Computed values

According to r2SCAN+D4, claudetite II (As2O3) has a calculated bandgap energy of 3.68 eV. When it is measured, the band gap is 4.0 eV (monoclinic). According to r2SCANh, Ba2Hf3O8 (space group C2/m) has a calculated bandgap energy of 5.53 eV. According to r2SCAN0, BeSiO3 (space group Ama2) has a calculated bandgap energy of 8.07 eV. At the PBE0 level, Rb2CsF6 (space group P-3m1, #164) shows a calculated bandgap energy of 4.93 eV. According to HSE06, Sr2(SO4)F2 (space group C2) has a calculated bandgap energy of 7.14 eV. According to r2SCAN+rVV10, PdCu2Te2I2 (space group P-3m1, #164) has a calculated bandgap energy of 0.18 eV. According to GW (G₀W₀@r2SCAN), half-Heusler TiPdSn (space group F-43m) (start: r²SCAN) has a calculated bandgap energy of 0.63 eV. At the HSE06 level, K2HfCd3As4 (space group C222) shows a calculated bandgap energy of 1.05 eV. According to HSE06, BiPoF (space group P3m1, #156) has a calculated bandgap energy of 0.79 eV. At the HSEsol level, AuRb2Sb (space group Cmcm, #63) shows a calculated bandgap energy of 1.57 eV. At the HSE06 level, MgBa2F6 (space group P63mc, #186) shows a calculated bandgap energy of 9.16 eV. At the HSE06 level, SnPtPrLi (space group Pnnm, #58) (remark: 4f levels left out) shows a calculated bandgap energy of 0.00 eV. At the HSE06 level, CuSiO3 (space group Pmma, #51) shows a calculated bandgap energy of 4.57 eV. When CuSiO3 (dehydrated dioptase, R-3) is measured, the band gap is 3.52 eV (powder, 300 K, UV-VIS reflectance). According to r²SCAN, V9Si7N2 (space group P312) (no spin) has a calculated bandgap energy of 0.00 eV. According to HSE06, Ra2AcBiO6 (space group C2/m) has a calculated bandgap energy of 3.37 eV. According to HSE06, AlOBr (space group Pmmn, #59) has a calculated bandgap energy of 5.36 eV. According to HSE06, AgTlP2Se6 (space group P-31c, #163) has a calculated bandgap energy of 0.57 eV. According to r²SCAN, ReTiSr2O6 (space group I4/m, #87) has a calculated bandgap energy of 0.78 eV. According to HSE06, GaZn2AsTe2 (space group Pmn21, #31) has a calculated bandgap energy of 1.58 eV. According to r²SCAN, Fe2CeC2 (space group Fddd, #70) has a calculated bandgap energy of 0.00 eV. At the HSE06 level, COS (space group R3m, #160) shows a calculated bandgap energy of 5.98 eV. At the r²SCAN level, Pb3CuPd4Ba (space group Cmcm, #63) shows a calculated bandgap energy of 0.00 eV. At the GGA-PBE level, PbLi8O6 (space group R-3, #148) shows a calculated bandgap energy of 2.35 eV. At the HSE06 level, CaLiN (space group Pnma, #62) shows a calculated bandgap energy of 2.43 eV.